First-principles data

Crystal; Space group; System; Theory; Result; expt.
Mg3CdTe4; P-43m; -; HSE06+D3; net magnetic moment μ 0.00 Bohr magnetons per atom; -
Sr6GeSiN6; R-3; no spin; DFT-r2SCAN; atomic volume 18.5 Å3/atom; -
(001) SiAs₂O₅ surface; P2₁; -; DFT-r2SCAN; IP 6.32 eV; -
Ti₈C₂N₅; Immm; -; DFT-r2SCAN; net magnetic moment μ 0.00 Bohr magnetons per atom; -
CaAl2Se4; I-4; -; derived from HSE06, and from the study of self-trapping (r2SCAN+rVV10, with the carrier's self-interaction removed), with any spin-orbit correction; theoretical band gap (including any spin-orbit correction) minus the self-trapped hole level depth 2.84 eV; -
CsIr4Ge3; P4/mmm; -; DFT-r2SCAN; atomic volume 21.5 Å3/atom; -
double perovskite WCaSr₂O₆; P2₁/c; -; r2SCAN+rVV10; atomic volume 13.7 Å3/atom; volume = 13.84 Å³/atom (293 K, diffraction)
Ni₇Ge; Fm3̄m; -; DFT-r2SCAN; bulk modulus K 208 GPa; -